Computed values

According to GW (G₀W₀@LDA), BaClI in F-43m, No. 216 has a computed band gap of 6.46 eV.
At the GW (G₀W₀@LDA) level, MgGeO3 in P4mm, No. 99 shows a computed band gap of 3.53 eV. When MgGeO3 (Pbca) is measured, the optical gap is 5.68 eV (polycrystal, 295 K, diffuse reflectance).